Q: What does GLLB-SC give for AsSbS₃ (C2/m, monoclinic)?
A: The hole conductivity effective mass (directional harmonic mean) is 0.729 m_0.

Q: What does HSE give for ordered Sc₀.₅Ga₀.₅N (112̄0) (P3m1, trigonal) (10.1 Å film)?
A: The calculated E_gap is 2.9 eV.

Q: What does r²SCAN give for Pt₆GeSi₂ (P6̄, hexagonal)?
A: The volume is 15 Å³/atom.

Q: What does PET-OMat-S (machine-learned potential) give for ordered Al₀.₂₅In₀.₇₅N (P4̄3m, cubic)?
A: The incompressibility is 135 GPa.

Task: estimate the HSE result for a 2D slab of ordered W₀.₅Mo₀.₅S₂ (Pmma, orthorhombic) (1 layer).
Answer: calculated E_gap 2.3 eV
In experiments on W0.5Mo0.5S2 (alloy, P63/mmc), the band gap is 2.2 eV (1 layer, 300 K, scanning tunnelling spectroscopy).

Task: estimate the GGA-PBEsol result for ordered In₀.₄Ga₀.₆As (C2, monoclinic).
Answer: volume 25 Å³/atom

Task: estimate the LDA result for InGa2AlP4 (Amm2).
Answer: electron effective mass 0.19 m_0

Task: estimate the LDA result for a tin substitutional on arsenic (site 4 of 4) in ordered In₀.₂₅Al₀.₇₅As (R3m, rhombohedral) (25% Sn).
Answer: calculated HOMO-LUMO gap 0.000 eV